Calculated properties

| compound | space group | system | experimental value | theory | remark | result |
|---|---|---|---|---|---|---|
| C15 TiCr2 | - | silicon substituting for chromium, 1 in 16 | - | HSE06 | - | substitutional energy -2.39 eV |
| rhombohedral SrTiO3 | R-3, no. 148 | (10-11) facet, 8.9 Å film | SrTiO3 (cubic perovskite, Pm-3m): ionisation energy = 7.5 eV ((001) face, photoelectron spectroscopy) | r²SCAN+D3(BJ) | - | ionization energy 4.76 eV |
| orthorhombic HfTi3Ga2 | Pmc2_1, no. 26 | (0 1 0) facet, 8.3 Å film | - | MS-B86bl | doubtful: it includes the strain energy of another functional's geometry | surface formation energy 2.10 J m-2 |
| monoclinic Pd5Au6 | C2/m, no. 12 | platinum substituting for palladium (next to 6 Au and 6 Pd), 1 in 15 | - | r2SCAN | - | lattice parameter a 8.115 angstrom; unit-cell edge length b 10.52 angstrom; c lattice constant 4.742 angstrom; average nearest-neighbor distance at the 12-coordinate dopant site 2.811 angstrom; relative change in mean atomic volume 0.049 % |
| monoclinic K2NaBP2 | C2/m, no. 12 | strontium substituting for potassium (6-fold site), 1 in 12 | - | HSE06 | - | calculated largest eigenvalue gap in the neighborhood of the Fermi level 2.295 eV; calculated HOMO-LUMO energy gap ΔEHL 0.000 eV; net magnetic moment of the simulation cell (spin only) 0.996 Bohr magnetons; highest spin magnetic moment among all atomic sites 0.052 Bohr magnetons |
| rhombohedral Mg3ZnO4 | R3m, no. 160 | nitrogen substituting for oxygen (site 1 of 8), 4.17% N | - | r2SCAN | - | net magnetic moment of the simulation cell (spin only) 1 Bohr magnetons; highest spin magnetic moment among all atomic sites 0.392 Bohr magnetons |
| La2RhSn4 | Amm2 | - | - | PET-MAD-S 1.6 (machine-learned potential) | - | isotropic shear modulus μ (Hill approximation) 27.01 GPa; E_Hill 69.71 GPa; Voigt-Reuss-Hill Poisson ratio ν_VRH 0.290; longitudinal sound speed in the polycrystalline material 3.486 km s⁻¹; polycrystalline shear wave velocity 1.895 km s⁻¹; Debye temperature (elastic) 209.8 K |
| rhombohedral Ir2CoAl4 | R-3m, no. 166 | (0001) facet, 13.3 Å film | - | HSE06 | - | density of states within about 0.2 eV of the Fermi energy 0.438 states/eV per atom |
| Fe3Ge | Pm-3m | Re substituting for Ge, 1 in 8 | - | BEEF-vdW | doubtful | density of states within about 0.4 eV of the Fermi energy 0.894 states/eV per atom; spin polarization ratio near the Fermi energy -33.30 %; net magnetic moment of the simulation cell (spin only) 50.46 Bohr magnetons; highest spin magnetic moment among all atomic sites 2.286 Bohr magnetons |
| hexagonal TiPo | P6_3/mmc, no. 194 | tin substituting for polonium, 1 in 18 | - | PBEsol | doubtful: it relaxed to a cell whose proportions differ from the given one's by over 8% | density of states within about 0.4 eV of the Fermi energy 0.855 states/eV per atom |
| rhombohedral KTmS2 | R-3m, no. 166 | - | - | PBEsol+SOC | - | magnetic moment per atom 0.44 μ_B/atom |
| InGa4P4Sb | Imm2 | neutral Ga-on-P antisite (next to 4 Ga), 30-atom cell | - | r2SCAN | doubtful: the moment doesn't fit the electron count, so bands are partly filled on this k-mesh | net magnetic moment of the simulation cell (spin only) 0.795 Bohr magnetons; highest spin magnetic moment among all atomic sites 0.085 Bohr magnetons |
| tetragonal Co2PtNi2Al5 | P4/mmm, no. 123 | (1 0 1) facet, 11.1 Å film | - | PBEsol | - | work function 4.24 eV |
| tetragonal VMo2 | I4/mmm, no. 139 | neutral molybdenum vacancy, 27-atom cell | - | r²SCAN+SOC | - | density of states within about 0.4 eV of the Fermi energy 0.714 states/eV per atom |
| tetragonal Cu2CdGeSe4 | - | - | a = 5.75 Å, density = 5.707 g/cm³ (stannite, 300 K, X-ray) | r2SCAN | - | lattice parameter a 5.777 angstrom; c lattice constant 11.08 angstrom; volumetric mass density 5.638 g/cm³; mean NN distance 2.440 angstrom; average distance between Se and its 4 nearest neighbours 2.474 angstrom |
| tetragonal NaHgPS4 | I-4, no. 82 | (1 0 0) facet, 6.3 Å film | - | LDA | - | calculated minimum direct band gap 2.262 eV |
| NbVMo2B4 | Amm2 | (010) surface, 4.7 Å film | - | HSE06 | - | work function 4.12 eV |
| Sn2S3 | P21/m | - | Sn2S3 (Pnma): band gap = 1.1 eV (single crystal, XPS and inverse photoemission) | r²SCAN+rVV10 | - | calculated band gap 0.54 eV |
| tetragonal BaFeRhP2 | I-4m2, no. 119 | (1 0 0) facet, 5.8 Å film | - | r2SCAN | - | mean NN distance 2.454 angstrom; film thickness (nucleus to nucleus) 4.117 angstrom; minimum atomic pair distance r_min 2.193 angstrom |
| delafossite AgInO2 | - | (10-10) facet, 3.8 Å film | - | PBEsol | - | surface formation energy 1.35 J m-2 |
| trigonal MgPb3Sn2Se6 | P3m1, no. 156 | neutral lead antisite on the selenium site (site 6 of 6), 36-atom cell | - | r2SCAN | doubtful: the moment doesn't fit the electron count, so bands are partly filled on this k-mesh | net magnetic moment of the simulation cell (spin only) 1.857 Bohr magnetons; highest spin magnetic moment among all atomic sites 0.334 Bohr magnetons |
| FeZn2 | I4/mmm | (110) surface, 9.1 Å film | - | LDA | - | magnetic moment per atom 0.80 μ_B/atom |
| tetragonal Pt2Pd9Cu | P4/mmm, no. 123 | cadmium substituting for palladium (site 4 of 4), 5.56% Cd | - | PBEsol | - | density of states within about 0.4 eV of the Fermi energy 1.348 states/eV per atom |
| CoNi3Al4 | Pmmm | Li substituting for Ni (site 2 of 2), 1 in 12 | - | TM | - | spin polarization ratio near the Fermi energy 0.73 %; highest spin magnetic moment among all atomic sites 0.483 Bohr magnetons |